Computed values

Q: What does r2SCAN give for T′-phase lanthanum cuprate (-2% biaxial strain in the (001) plane) (remark: doubtful)?
A: The 300 K lattice-scattering resistivity along c is 40850 micro-ohm cm.

Task: estimate the PBEsol result for PdCu₂Co₉ (Immm).
Answer: DOS within ~0.4 eV of EF 1.147 states/eV per atom, spin polarization around the Fermi energy -71.04 %, VRH shear modulus G 97.41 GPa, modulus of elasticity (Hill average) 254.7 GPa, highest Γ-point phonon frequency of the simulation cell 271.8 cm^-1 and maximum spin magnetic moment on a single atom 1.732 Bohr magnetons

Q: What does MACE-MPA-0 (machine-learned potential) give for GaNaSiO₄ (I4̄) (remark: without LO-TO splitting)?
A: The highest-frequency Γ mode without LO–TO splitting is 885 cm^-1.

Q: What does r2SCAN+D3(BJ) give for ordered InTe₀.₂₅Se₀.₅S₀.₂₅ (Pm)?
A: The calculated energy band gap is 0.88 eV.

Task: estimate the SevenNet-l3i5 (machine-learned potential) result for PbRb₂F₂Cl₂ (I4/mmm).
Answer: C44 6.17 GPa, Voigt-Reuss-Hill Poisson ratio ν_VRH 0.281, longitudinal sound velocity vl (polycrystalline) 3.050 km s⁻¹, polycrystalline shear wave velocity 1.684 km s⁻¹ and Debye temperature derived from elastic moduli 181.3 K

Q: What does PBEsol+D3(BJ) give for MgCd4SeS4 (I-4) (remark: doubtful: it includes the strain energy of another functional's geometry)?
A: The ΔEf is -0.78 eV per atom.

Task: estimate the MACE-MPA-0 (machine-learned potential) result for ordered Ta₀.₅Nb₀.₅C (P6̄m2).
Answer: incompressibility 285 GPa

Task: estimate the r2SCAN+D3(BJ)-ATM result for Ge₃S₃SeTe₂ (P31m).
Answer: ΔEf -0.09 eV per atom

Q: What does r2SCAN give for Ni₅Sc (F4̄3m) (+0.8% biaxial strain in the (111) plane)?
A: The minimum optical phonon frequency ω_min at the Γ point (imaginary modes negative) is 104.9 cm^-1.

Experiment gives ScVO4 (I41/amd) an optical gap of 3.49 eV (77 K, lowest band of the luminescence excitation spectrum).
Q: What does HSE06 give for scheelite-type scandium vanadate (I4₁/a)?
A: The calculated minimum direct band gap is 3.937 eV.

Q: What does PET-OMat-S (machine-learned potential) give for AuV₈ (I4/mmm) (+1% biaxial strain in the (001) plane)?
A: The E(ε) − E(0) is 1.949 meV/atom and the half-trace of the in-plane stress tensor (compression negative) is 2.218 GPa.

As measured, unstrained SiS2 (I-42d) has a volume of 21.34 Å³/atom (diffraction).
Task: estimate the PBEsol+D3 result for CdI2-type silicon disulfide (+2.25% uniaxial strain along [11-20]).
Answer: volume 17.7 A^3/atom

Q: What does LDA give for SnGe4Se4Te (R3m)?
A: The incompressibility is 50 GPa.

Task: estimate the WC result for NaLaTe2 (R3m).
Answer: electron effective mass 0.59 m₀

Task: estimate the HSE06 result for Sn₂CdPbSe₄ (P2/m) (+1.5% uniaxial strain along [100]).
Answer: volume 26.8 A^3/atom

Q: What does MACE-MPA-0 (machine-learned potential) give for ZnCuPt₂ (P4/mmm)?
A: The volume is 14.2 A^3/atom.

Task: estimate the PBEsol result for Hf₄AsC₂S (P6̄m2) (on the lattice of Hf4AuC2S).
Answer: mean nearest-neighbour (NN) spacing 2.399 Å and ⟨d⟩ from the As site to its 12 NNs 3.058 Å

Task: estimate the MACE-MPA-0 (machine-learned potential) result for In3AlN3Sb (R3m) (remark: doubtful: the cell is unstable against strain in DFT).
Answer: incompressibility 54 GPa

Task: estimate the PBEsol result for Ge₂SnS₄ (C2/m).
Answer: VRH shear modulus G 14.57 GPa, modulus of elasticity (Hill average) 38.81 GPa, highest Γ-point phonon frequency of the simulation cell 286.9 cm^-1, Voigt-Reuss-Hill Poisson ratio ν_VRH 0.332, longitudinal sound velocity vl (polycrystalline) 3.680 km s⁻¹ and polycrystalline shear wave velocity 1.846 km s⁻¹

Q: What does r2SCAN give for Ni₈CrV (P4/m)?
A: The DOS within ~0.2 eV of EF is 1.217 states/eV per atom.

Task: estimate the PET-OMat-S (machine-learned potential) result for ZrTiGe (P4/nmm).
Answer: minimum optical phonon frequency ω_min at the Γ point (imaginary modes negative) 116.0 cm^-1

Q: What does TASK give for TaVW2 (Imm2) (on the lattice of TaNbW2)?
A: The calculated energy band gap is 0.00 eV.

Q: What does LDA give for In₄SnTe₇ (P3̄m1)?
A: The volume is 29.7 A^3/atom.

Q: What does HISS give for Lu₄C₃ (I4̄3d) (on the lattice of Sc4C3)?
A: The calculated energy band gap is 0.81 eV.